NdFeS3 (Pm-3m) / PET-OMat-S (machine-learned potential) (remark: without LO-TO splitting) / top zone-centre optical mode 348 cm-1
AuAlO2 (R-3m) / MACE-MPA-0 (machine-learned potential) (remark: without LO-TO splitting) / top zone-centre optical mode 601 cm-1
cubic tungsten trioxide, +2.4% equibiaxial strain in (001) / LDA (remark: without LO-TO splitting) / top zone-centre optical mode 588 cm-1
BaTiO3 (Amm2), +2% biaxial strain in the (100) plane / PBEsol (remark: without LO-TO splitting) / top zone-centre optical mode 546 cm-1; vs experimental value: unstrained BaTiO3 (Amm2): highest zone-centre phonon 532 cm⁻¹ (Raman scattering)